crystal & space group & case & method & V/N [Å3/atom] & measured \\
\hline
ordered Sr$_{0.5}$Ca$_{0.5}$NbNO$_{2}$ & I4mm, No. 107 & - & r²SCAN & 14.0 & - \\
MoNb$_{4}$ & I4/m, No. 87 & +1% biaxial strain parallel to (001) & GGA-PBEsol & 17.2 & - \\
ordered Cd$_{0.8}$Mg$_{0.2}$Se$_{0.8}$Te$_{0.2}$ & Imm2, No. 44 & - & HISS & 29.3 & - \\
CNTi$_{2}$ & P3m1, No. 156 & - & GGA-PBEsol & 9.6 & - \\
Cs2Au2ZnHgTe4 & C222 & - & r²SCAN & 36.8 & - \\
LaN & P6$_{3}$/mmc, No. 194 & - & PET-OMat-S (machine-learned potential) & 21.5 & LaN (Fm-3m): volume = 18.62 Å³/atom (diffraction) \\
Ge$_{2}$Sn$_{2}$Sr & P-3m1, No. 164 & - & r²SCAN & 28.1 & - \\
AuBa$_{2}$Zn & P3m1, No. 156 & - & GGA-PBEsol & 38.7 & - \\
AuCdGaTe$_{3}$ & Cm, No. 8 & - & r²SCAN & 31.8 & - \\
ordered HfCl$_{2}$I$_{1.5}$Br$_{0.5}$ & P1, No. 1 & - & r2SCAN+D3(BJ) & 34.1 & - \\
Al$_{2}$Se$_{4}$Zn & I-42m, No. 121 & - & LDA & 23.0 & Al2Se4Zn (I-4): volume = 23.58 Å³/atom (diffraction) \\
ordered ZrCuGe$_{0.5}$Si$_{0.5}$Sb & P-4m2, No. 115 & - & GGA-PBEsol & 17.9 & - \\
ordered LiIn$_{0.5}$Ga$_{0.5}$Se$_{2}$ & I-4, No. 82 & - & GGA-PBEsol & 24.4 & - \\
AsCa$_{2}$Rh$_{3}$ & R-3m, No. 166 & - & r2SCAN+D3(BJ) & 17.2 & - \\
CaRhNiGe2 & I-4m2 & - & SOGGA & 16.6 & - \\
AsCd$_{4}$P$_{2}$Rb & R-3m, No. 166 & +1% biaxial strain parallel to (0001) & BEEF-vdW & 27.7 & - \\